First-principles data

1. HfTaTi₂N₄ (hafnium tantalum titanium nitride) in Pmmm: PBEsol frequency of the lowest Γ-point optical mode (negative values denote imaginary frequencies) 118.0 1/cm
2. Li4HF3 in Pm-3m, +1.5% shear strain between [110] and [001]: DD-r2SCANH calculated direct gap Eg,dir 11.49 eV
3. Ca2MgAl3 in R-3m: AM05 density of electronic states g(E) within roughly 0.2 eV on either side of the Fermi level 0.560 states/eV per atom
4. BaSrMo2O8 in Pm: PBEsol (remark: without LO-TO splitting) highest phonon wavenumber at q = 0 (without LO–TO splitting) 911 1/cm [observed: BaSrMo2O8 (alloy, I41/a): highest zone-centre phonon 892 cm⁻¹ (FT-Raman)]
5. Ta-Cu-Co compound TaCuCo₄ in F4̄3m: r2SCAN (remark: without LO-TO splitting) highest phonon wavenumber at q = 0 (without LO–TO splitting) 402 1/cm
6. MgCdZn3S5 in R3m: PBEsol frequency of the lowest Γ-point optical mode (negative values denote imaginary frequencies) 33.34 1/cm, orientationally averaged electronic relative permittivity εr,∞ 5.709, lattice contribution to the thermal conductivity normal to the c axis at 300 K 11.15 W/mK, average lattice thermal conductivity of the isotopically pure crystal at 300 K 9.301 W/mK, polarization-averaged long-wavelength refractive index 2.389
7. ordered RhCd₀.₅Hg₁.₅ in Cmmm: SOGGA11 average volume per atom 19 A^3/atom
8. orthorhombic MgSiN2 in Pna21, -0.8% biaxial strain in the (001) plane: PET-OMAD-S (machine-learned potential) average volume per atom 11 A^3/atom
9. Sn₃S₂Se₄ in P3̄m1: LAK (remark: doubtful: it includes the strain energy of another functional's geometry) heat of formation -0.4 eV per atom
10. B20 CoSi, +3% [111] uniaxial strain: vdW-DF2 frequency of the lowest Γ-point optical mode (negative values denote imaginary frequencies) 132.6 1/cm
11. Rb₂PbCd₂Te₄ (rubidium lead cadmium telluride) in C2/m: HSE06 (remark: without LO-TO splitting) highest phonon wavenumber at q = 0 (without LO–TO splitting) 162 1/cm
12. LaScInN₃ (lanthanum scandium indium nitride) in P2/m: r2SCAN average volume per atom 14 A^3/atom
13. pyrite-type ZnO₂, -4.5% (001) biaxial strain, out-of-plane dimension fixed: DD-r2SCANH calculated energy gap 5.9 eV [observed: ZnO2 (Pa-3): band gap 4.6 eV (nanostructure, optical absorption)]
14. Hf₃TeS₂H₃Br₃ in Cm: rev-vdW-DF2 (remark: doubtful) average electron effective mass 0.66 m_0
15. GaAl₂As₂Sb in Imm2, under biaxial strain of +2.4% in the (010) plane: PBEsol calculated energy gap 0.8 eV
16. ordered KBeP₀.₅As₀.₅ in P6̄m2: r2SCAN calculated direct gap Eg,dir 1.371 eV
17. RbCsO (rubidium cesium oxide) in F4̄3m: LAK energy at which optical absorption first reaches 10 per micrometre 2.666 eV, optical reflectance for 589 nm light 15.43 %, refractive index at 589 nm 2.294, absorption index k at 589 nm 0.003, refractive index at 193 nm 1.655, absorption index k at 193 nm 0.988
18. AuAs (gold arsenide) in P3̄m1: r2SCAN density of electronic states g(E) within roughly 0.2 eV on either side of the Fermi level 0.380 states/eV per atom, ħω_p (directional average) 6.156 eV, ħω_p,ab 6.583 eV, intraband plasma frequency ωp (E ∥ c) 5.198 eV, orientationally averaged ρλ figure of merit 12.41 10⁻¹⁶ Ω m², ρ0λ within the basal plane 11.03 10⁻¹⁶ Ω m²
19. RuSi₂ (ruthenium silicide) in Fm3̄m: HSE06 calculated energy gap 0.0 eV
20. L12-ordered Au₃Cu, under biaxial strain of -1% in the (110) plane: HSE06 (remark: doubtful: the k-mesh, or the interpolation on it, may be too coarse) density of electronic states g(E) within roughly 0.2 eV on either side of the Fermi level 0.271 states/eV per atom, average Fermi velocity 9.848 10⁵ m/s
21. InGa₂SbAs₂ in Cm: LDA average volume per atom 26 A^3/atom
22. Ga2B3As3Sb2 in Imm2: HSE06 calculated energy gap 0.0 eV
23. GaAl4P5 in I-4: r2SCAN cell length a 8.655 angstrom, c 5.474 angstrom, mass per unit volume 2.693 g/cm^3, average nearest-neighbor distance ⟨dNN⟩ 2.370 angstrom, mean separation ⟨d⟩ between phosphorus and its 4 closest neighbors 2.370 angstrom
24. In4Bi in P-3m1: PET-OMat-S (machine-learned potential) (remark: without LO-TO splitting) highest phonon wavenumber at q = 0 (without LO–TO splitting) 97 1/cm